Computed values

Experimentally, NaNbO3 (Pbcm) has a volume of 11.92 Å³/atom (diffraction). DFT (r2SCAN) predicts that sodium niobate (NaNbO3) (R-3c) has a volume per atom of 13 A^3/atom.
As measured, Tl2O (R-3m) has a volume of 22.51 Å³/atom (diffraction). DFT (PBE) gives thallium(I) oxide (Tl2O) (Fm-3m) a volume per atom of 24 A^3/atom.